First-principles data

Task: estimate the PET-MAD-S 1.6+D3(BJ) (machine-learned potential) result for monoclinic C₆H₄S₄ (P2₁/c) (pressure: 3 GPa).
Answer: lowest zone-center optical phonon frequency (negative if imaginary) -34.55 cm^-1

Q: What does r²SCAN give for tetragonal Cr₄Mg (I4/m) (in the Cr₄Al lattice)?
A: The average nearest-neighbor distance is 2.446 Å and the average nearest-neighbor distance at the 14-coordinate Mg site is 2.678 Å.

Task: estimate the r²SCAN+rVV10 result for RuCu4Ni4 (I4/mmm).
Answer: net magnetization 0.5 μ_B/atom

Task: estimate the r²SCAN+D3(BJ) result for monoclinic Bi₄Se₇S (Cm).
Answer: shortest bond length from Se to its first coordination sphere 2.351 Å and longest Se bond length in the first coordination shell 2.951 Å

Q: What does HSE06 give for tetragonal Cu₂SrSnSe₄ (I4̄2m) (pressure: 4 GPa)?
A: The average volume per atom is 23 A^3/atom.

Q: What does DD-RSH-CAM give for C6HI2N3O6 (C2) (at 1.5 GPa)?
A: The theoretical minimum direct energy gap is 3.889 eV.

Task: estimate the r²SCAN+D3(BJ) result for C8H20Cl4Se2Sn (P21/c) (at 0.5 GPa).
Answer: unit-cell parameter a 6.942 Å, b-axis length 11.31 Å, length of lattice vector c 10.08 Å, density 2.261 g/cc, average nearest-neighbor distance 1.333 Å and shortest bond length from Se to its first coordination sphere 1.963 Å
Experimentally, C8H20Cl4Se2Sn (P21/c) has a = 7.124, b = 11.536, c = 10.243 Å (single crystal, 120 K, single-crystal X-ray diffraction, on the paper's own axes).

Q: What does SevenNet-0 (machine-learned potential) give for hexagonal PtCo₇ (P6̄m2)?
A: The average volume per atom is 12 A^3/atom.

Task: estimate the GGA-PBEsol result for ilmenite-type ZnGeO3 (R-3).
Answer: CBM effective mass 0.23 m_0

Q: What does PET-OMat-S (machine-learned potential) give for triclinic ScAgSn₂Se₄ (P1)?
A: The average volume per atom is 25 A^3/atom.

Task: estimate the GGA-PBEsol result for trigonal Ta₂Co₈NiGa (P3m1).
Answer: net magnetization 0.3 μ_B/atom

Task: estimate the SevenNet-0 (machine-learned potential) result for hexagonal MgBi₂N (P6₃/mmc) (remark: without LO-TO splitting).
Answer: maximum zone-center phonon frequency (no LO-TO splitting) 183 cm^-1